We ran GGA-PBE on the (0001) MnZn3 surface in P6_3/mmc (4.3 Å film) and found that its surface energy is 0.96 J/m².
When the (110) zircon-type BiVO4 surface (10.5 Å film) is calculated with GGA-PBE, the electron affinity is 5.13 eV.
We ran SevenNet-0 (machine-learned potential) on ScAlN2 in C2/m and found that its volume is 10.2 Å³ per atom.
When Si5Ge2CSn2 in Imm2 is calculated with r²SCAN (remark: doubtful: it includes the strain energy of another functional's geometry), the formation energy is 0.32 eV per atom.
We ran DFT-LDA on the (11-20) Ti3NbN4 surface in R-3m (4.5 Å film) and found that its work function is 3.77 eV.
When the (010) Sc3Al2N5 surface in Immm (8.8 Å film) is calculated with PET-MAD-S 1.6 (machine-learned potential), the surface energy is 1.28 J/m².
We ran Stillinger-Weber (force field) on Cd3HgTe2S2 in Cm and found that its shear modulus (Hill average) is 23.72 GPa, its Young's modulus (Hill average) is 61.60 GPa, its highest zone-centre vibration of the computed cell is 347.4 cm⁻¹, its energy of mixing from Cd3HgTe4 and Cd3HgS4 in the Cm structure is 47.40 meV/atom, its Poisson's ratio (Hill average) is 0.298 and its longitudinal speed of sound in a polycrystal is 3.675 km/s.
When a B-on-C substitution (next to 3 Hf and 3 Ta) in HfTa2C3 in P-3m1 (1 in 12) is calculated with GGA-PBEsol, the lattice constant a is 3.184 Å, the lattice constant c is 7.805 Å, the mean distance from the doped site to its 6 nearest neighbours is 2.279 Å and the change in volume per atom is 0.763 %.
We ran r²SCAN on W4Mo in C2/m and found that its density of states within about 0.2 eV of the Fermi level is 0.427 states/eV per atom.
When Ge2BiSbTeSe4 in Cm is calculated with GGA-PBE, the formation energy is -0.21 eV per atom.
When TiSn3S4Te2Se2 in C2/m is calculated with GGA-PBEsol, the density of states within about 0.4 eV of the Fermi level is 0.357 states/eV per atom and the energy of mixing from TiSn3S4Te4 and TiSn3S4Se4 in the C2/m structure is -5.846 meV/atom.
When the (001) YP surface in Fm-3m (11.2 Å film) is calculated with rev-vdW-DF2, the work function is 4.35 eV.
When a neutral Ge vacancy defect (site 1 of 2) in GeSi6 in Cm (42-atom cell, Si-rich) is calculated with GGA-PBEsol (remark: doubtful: it relaxed to a cell whose proportions differ from the given one's by over 8%), the formation energy is 3.18 eV.
When the (010) Mo3WSi8 surface in Immm (11.7 Å film) is calculated with GGA-PBE, the work function is 4.51 eV.
We ran r²SCAN on the (110) surface of L10 NiFe in P4/mmm (10.5 Å film) and found that its magnetic moment is 1.78 μB per atom.
When the (110) rock-salt TiC surface (9.1 Å film) is calculated with GGA-PBEsol, the calculated band gap is 0.00 eV.
When the (100) surface of SnGeO4 in P-421m (4.7 Å film) is calculated with HSE, the calculated smallest direct gap is 4.154 eV.
We ran GGA-PBE on a Cl-on-O substitution (site 1 of 2) in BaZrO3 in I4/mcm (16.7% Cl) and found that its lattice constant a is 6.011 Å, its lattice constant c is 9.293 Å, its mean distance from the doped site to its 2 nearest neighbours is 2.602 Å and its change in volume per atom is 10.42 %.
We ran GGA-PBEsol on Sb substituting for Si in Ge2Si in F222 (under -1% of biaxial strain in the (110) plane ({100} on the underlying cubic axes), 1 in 10) and found that its lattice constant a is 5.551 Å, its lattice constant b is 5.732 Å, its lattice constant c is 16.58 Å, its mean distance from the doped site to its 4 nearest neighbours is 2.625 Å and its change in volume per atom is 1.581 %.
We ran GGA-PBEsol on the (10-10) Cu2InAlO4 surface in P-3m1 (10.6 Å film) and found that its surface energy is 0.55 J/m².
When the (001) surface of RhSn in P213 (7.6 Å film) is calculated with DFT-LDA, the surface energy is 1.27 J/m².
When the (001) Co2Cu3 surface in Immm (18.9 Å film) is calculated with GGA-PBEsol, the mean distance to the nearest neighbour is 2.433 Å, the distance between the film's outermost nuclei is 17.51 Å and the shortest distance between two atoms is 2.410 Å.
When Ba2Sr2MoRuO8 in Amm2 is calculated with MACE-MPA-0 (machine-learned potential), the shear modulus (Hill average) is 41.00 GPa, the Young's modulus (Hill average) is 108.1 GPa, the highest zone-centre vibration of the computed cell is 532.4 cm⁻¹ and the energy of mixing from BaSrRuO4 and BaSrMoO4 in the I4mm structure is -8.811 meV/atom.
When the (110) ScHfCu2 surface in P4/mmm (6.8 Å film) is calculated with GGA-PBE, the density of states within about 0.2 eV of the Fermi level is 1.174 states/eV per atom.
We ran PET-OMat-S (machine-learned potential) on isoferroplatinum (FePt3) and found that its volume is 14.9 Å³ per atom. When it is measured, the volume is 14.42 Å³/atom (diffraction).
We ran GGA-PBEsol on the (11-20) PbSi3C4 surface in P3m1 (4.8 Å film) and found that its work function is 4.70 eV.
We ran PET-OMat-S (machine-learned potential) on the (10-10) ScInN2 surface in R-3m (4.7 Å film) and found that its surface energy is 2.12 J/m².
We ran GGA-PBE on the (100) LaPd2As2 surface in I4/mmm (10.6 Å film) and found that its density of states within about 0.2 eV of the Fermi level is 0.380 states/eV per atom.
When a (100)-oriented film of LiBeAs (about 9 Å thick (on the ordered crystal's own axes), with Zn for the outermost Li) is calculated with GGA-PBE, the mean distance to the nearest neighbour is 2.409 Å, the height between the outermost atoms is 7.880 Å and the distance from a replaced site to the nearest atom of the rest of the film is 2.717 Å.
We ran GGA-PBEsol on the (110) CdSe surface in Fm-3m (4.0 Å film) and found that its surface energy is 0.40 J/m².
When a neutral W vacancy in WMoSi4 in C2/m (36-atom cell) is calculated with GGA-PBEsol, the density of states within about 0.4 eV of the Fermi level is 0.130 states/eV per atom.
When a 2D form of HfSn2SSe5 in Cm (2 layers) is calculated with rev-vdW-DF2, the electron affinity is 5.78 eV.